Calculated properties

Within r²SCAN+rVV10, Br1 Cl3 Ge1 Tl2 [I4mm] is found to have a volume of 30.3 Å³ per atom.
O9 Pa3 Pu2 [I-4m2] was studied in r²SCAN+U, where its volume equals 14.6 Å³ per atom.
LaSc2Ga [P4/mmm] was studied in r2SCAN, where its volume equals 24.4 Å³ per atom.
Ca2 Mg3 Pd2 [C2/m] was studied in r2SCAN, where its volume equals 22.8 Å³ per atom.
Within r2SCAN, SrLaAuO3 [Cmcm] is found to have a volume of 19.1 Å³ per atom.
Within r2SCAN, As1 H1 Na2 O4 [P2_1] is found to have a volume of 12.4 Å³ per atom.
As5 Ba8 F1 [I-4] was studied in r²SCAN+rVV10, where its volume equals 33.9 Å³ per atom.
Cr1 Mn2 S6 Tl3 [C2/m] was studied in r2SCAN, where its volume equals 20.9 Å³ per atom.
Within r2SCAN, CaGeSi [R-3m] is found to have a volume of 23.1 Å³ per atom.
Within r²SCAN+rVV10, Cd1 Cl8 Mg2 Sn1 [P2/m] is found to have a volume of 24.1 Å³ per atom.
Within r2SCAN, BaSi2-type BaGe2 is found to have a volume of 30.6 Å³ per atom. Experimentally, BaGe2 (I41/amd) has a volume of 27.93 Å³/atom (diffraction).
Within r2SCAN, K1 Li6 O6 Pt1 [R-3m] is found to have a volume of 9.8 Å³ per atom.
Within r²SCAN+rVV10, Ba2 In2 Mg1 Sb4 [C2/m] is found to have a volume of 31.6 Å³ per atom.
Au1 Ga2 Ir2 Mn1 Ti2 [Pmm2] was studied in r2SCAN, where its volume equals 14.8 Å³ per atom.
cubic ReO3 was studied in r2SCAN, where its volume equals 13.1 Å³ per atom. Experiment gives ReO3 (Pm-3m) a volume of 13.02 Å³/atom (diffraction).
CoC4O4·6H2O [P2_1/c] was studied in r²SCAN+U+rVV10, where its volume equals 8.5 Å³ per atom.